monoclinic Cu$_{2}$GeSe$_{3}$ (copper germanium selenide) in No. 9 by LDA -> mean atomic volume 21 Å³ per atom [experiment: volume = 21.48 Å³/atom (293 K, diffraction)]